Computed values

Crystal, Space group, System, measured, Theory, Result
Au3Ag5, Pm, -, -, SevenNet-l3i5 (machine-learned potential), atomic volume 18.1 Å3/atom
zinc metasilicate, "Ibam, no. 72", "biaxial ε∥ = +1.5%, (001) plane", -, GGA-PBEsol, distance from O to its farthest first-shell neighbor 1.641 angstrom; lattice strain Δd/d0 of the (001) planes -1.195 %
SnSSe, "P3m1, no. 156", "biaxial ε∥ = +1.6%, (0001) plane", "SnSSe (alloy, P-3m1): band gap = 1.59 eV (nanostructure, diffuse reflectance)", revPBE+D3(BJ), computed VBM–CBM gap 0.49 eV
ReMoO6, "P4mm, no. 99", -, -, rSCAN, average DOS within approximately ±0.2 eV of the Fermi level 0.167 states/eV per atom